Simulation summary

| crystal | symmetry | case | functional | remark | result | experimental value |
|---|---|---|---|---|---|---|
| B6N5Sb | Cm, #8 | - | SCAN | - | near-Fermi-level density of states (DOS, window half-width ≈ 0.4 eV) 0.146 states/eV per atom | - |
| Zr4Hf3N7 | C2/m | - | r²SCAN | - | near-Fermi-level density of states (DOS, window half-width ≈ 0.4 eV) 0.286 states/eV per atom | - |
| ordered Ba0.5Sr0.5Au5 | P6/mmm, #191 | uniaxial strain ε = +0.8% along [0001] | WC | - | near-Fermi-level density of states (DOS, window half-width ≈ 0.4 eV) 0.350 states/eV per atom | - |
| WNb2VO8 | Pm | +3% uniaxial strain along [100], other dimensions held | PBEsol | doubtful | near-Fermi-level density of states (DOS, window half-width ≈ 0.4 eV) 0.464 states/eV per atom; largest atomic spin magnetic moment 1.276 Bohr magnetons; energy difference ΔE with respect to the unstrained lattice 10.40 meV/atom | - |
| ordered Ge0.75Si1.25C | Pm, #6 | (100)-plane biaxial strain: +1.2% | PBE | - | near-Fermi-level density of states (DOS, window half-width ≈ 0.4 eV) 0.178 states/eV per atom; average of the two in-plane principal stresses (tension taken as positive) 2.000 GPa | - |
| LiF2 | Cmce, #64 | in the AgF2 lattice | rVV10 | - | near-Fermi-level density of states (DOS, window half-width ≈ 0.4 eV) 1.515 states/eV per atom; maximum zone-centre vibrational frequency of the computational cell 445.0 cm⁻¹ | - |
| spinel AlV2O4 | Fd-3m, #227 | strained +2.25% in shear between [110] and [001] | PBE | - | near-Fermi-level density of states (DOS, window half-width ≈ 0.4 eV) 0.657 states/eV per atom; energy difference ΔE with respect to the unstrained lattice 1.111 meV/atom; stress in shear 1.567 GPa | - |
| Ca3AsBiO7 | I4mm, #107 | - | BLYP | - | near-Fermi-level density of states (DOS, window half-width ≈ 0.4 eV) 0.119 states/eV per atom | - |
| α-pentatantalum trisilicide | I4/mcm, #140 | (001) in-plane biaxial strain of +1%, no out-of-plane cell relaxation | LDA | - | near-Fermi-level density of states (DOS, window half-width ≈ 0.4 eV) 0.369 states/eV per atom; average of the two in-plane principal stresses (tension taken as positive) 5.422 GPa | - |
| V3TiO8 | P2/m, #10 | (001)-plane biaxial strain: +1% | rSCAN | - | near-Fermi-level density of states (DOS, window half-width ≈ 0.4 eV) 0.423 states/eV per atom; DOS spin polarization near EF 99.71 %; largest atomic spin magnetic moment 1.308 Bohr magnetons | - |
| ordered TaW1.5Mo0.5N3 | Amm2, #38 | uniaxial strain ε = +4.5% along [010] | PBEsol | - | near-Fermi-level density of states (DOS, window half-width ≈ 0.4 eV) 0.483 states/eV per atom | - |
| Nb3HfO8 | Immm, #71 | (010)-plane biaxial strain: +2.4% | r²SCAN | - | near-Fermi-level density of states (DOS, window half-width ≈ 0.4 eV) 0.430 states/eV per atom; energy difference ΔE with respect to the unstrained lattice 22.06 meV/atom; average of the two in-plane principal stresses (tension taken as positive) 12.00 GPa | - |
| Ba2LaCu3O7 | Pmmm | at 10 GPa | r²SCAN+D4 | - | near-Fermi-level density of states (DOS, window half-width ≈ 0.4 eV) 0.255 states/eV per atom | - |
| Ni | Fm-3m | spins alternating (001) planes | PBEsol | doubtful | near-Fermi-level density of states (DOS, window half-width ≈ 0.4 eV) 2.113 states/eV per atom | - |
| Al2TiLa3O9 | Cmmm, #65 | - | LDA | - | near-Fermi-level density of states (DOS, window half-width ≈ 0.4 eV) 0.296 states/eV per atom; DOS spin polarization near EF 12.56 %; largest atomic spin magnetic moment 0.265 Bohr magnetons | - |
| MoW2SnS8 | P3m1, #156 | under uniaxial strain of -3% in the [11-20] direction, other dimensions fixed | r²SCAN+D3(BJ) | - | near-Fermi-level density of states (DOS, window half-width ≈ 0.4 eV) 0.057 states/eV per atom; energy difference ΔE with respect to the unstrained lattice 12.93 meV/atom; stress along the uniaxial loading direction (positive for tension) -7.304 GPa | - |
| ordered W0.5Mo0.5TaS4 | P3m1, #156 | (0001)-plane biaxial strain: -0.5% | r²SCAN | doubtful | near-Fermi-level density of states (DOS, window half-width ≈ 0.4 eV) 0.304 states/eV per atom | - |
| NbMg14Na | P-6m2, #187 | - | r²SCAN | - | near-Fermi-level density of states (DOS, window half-width ≈ 0.4 eV) 0.503 states/eV per atom | - |
| InB2N3 | R32 | - | rVV10 | - | near-Fermi-level density of states (DOS, window half-width ≈ 0.4 eV) 0.290 states/eV per atom | - |
| Ga5Li18Si3 | P3m1, #156 | - | r²SCAN | - | near-Fermi-level density of states (DOS, window half-width ≈ 0.4 eV) 0.277 states/eV per atom | - |
| CSi5 | P-6m2 | - | LDA | - | near-Fermi-level density of states (DOS, window half-width ≈ 0.4 eV) 0.131 states/eV per atom | - |
| Li2MnTa3O8 | R3m | - | PBE | - | near-Fermi-level density of states (DOS, window half-width ≈ 0.4 eV) 0.288 states/eV per atom; DOS spin polarization near EF 6.33 %; largest atomic spin magnetic moment 3.639 Bohr magnetons | - |
| L10 PtNi | - | magnetic ordering: ferromagnetic | PBE | - | near-Fermi-level density of states (DOS, window half-width ≈ 0.4 eV) 1.452 states/eV per atom; DOS spin polarization near EF -46.04 %; largest atomic spin magnetic moment 0.794 Bohr magnetons | Ni0.5Pt0.5 (alloy, Fm-3m): ordered moment = 0.28 μB (for Ni, magnetic diffuse neutron scattering) |
| Mn4TaSc | P-6m2, #187 | (0001)-plane biaxial strain: +1.6% | r²SCAN+rVV10 | - | near-Fermi-level density of states (DOS, window half-width ≈ 0.4 eV) 1.216 states/eV per atom | - |
| TaMo2ReS8 | Pmm2 | -0.5% biaxial strain in the (010) plane | rev-vdW-DF2 | - | near-Fermi-level density of states (DOS, window half-width ≈ 0.4 eV) 0.422 states/eV per atom; energy difference ΔE with respect to the unstrained lattice 0.865 meV/atom; average of the two in-plane principal stresses (tension taken as positive) -1.212 GPa | - |
| Cr5P4I4 | P3m1 | +3% biaxial strain in the (0001) plane | revPBE | - | near-Fermi-level density of states (DOS, window half-width ≈ 0.4 eV) 0.298 states/eV per atom; DOS spin polarization near EF 47.08 %; largest atomic spin magnetic moment 2.889 Bohr magnetons | - |
| Ti3WO8 | C222, #21 | - | LDA | doubtful | near-Fermi-level density of states (DOS, window half-width ≈ 0.4 eV) 0.553 states/eV per atom; DOS spin polarization near EF 30.31 % | - |
| LiMn2Te4 | Fd-3m | spins alternating (001) planes | r²SCAN | - | near-Fermi-level density of states (DOS, window half-width ≈ 0.4 eV) 0.434 states/eV per atom; largest atomic spin magnetic moment 3.739 Bohr magnetons | - |
| ordered GeS1.4Se0.6 | P3m1, #156 | - | r²SCAN+D3(BJ) | - | near-Fermi-level density of states (DOS, window half-width ≈ 0.4 eV) 0.121 states/eV per atom | - |
| NiPtCo2Ge8 | C2/m, #12 | (001)-plane biaxial strain: +0.8% | r²SCAN | - | near-Fermi-level density of states (DOS, window half-width ≈ 0.4 eV) 0.293 states/eV per atom; energy difference ΔE with respect to the unstrained lattice 1.027 meV/atom; average of the two in-plane principal stresses (tension taken as positive) 1.358 GPa | - |
| TaNb2N3 | Amm2 | -2% uniaxial strain along [100] | PBE | - | near-Fermi-level density of states (DOS, window half-width ≈ 0.4 eV) 0.210 states/eV per atom; energy difference ΔE with respect to the unstrained lattice 7.601 meV/atom; stress along the uniaxial loading direction (positive for tension) -11.34 GPa | - |
| MoTi2Hf3N6 | Pm, #6 | (010) in-plane biaxial strain of -2.4%, no out-of-plane cell relaxation | revTPSS | - | near-Fermi-level density of states (DOS, window half-width ≈ 0.4 eV) 0.360 states/eV per atom | - |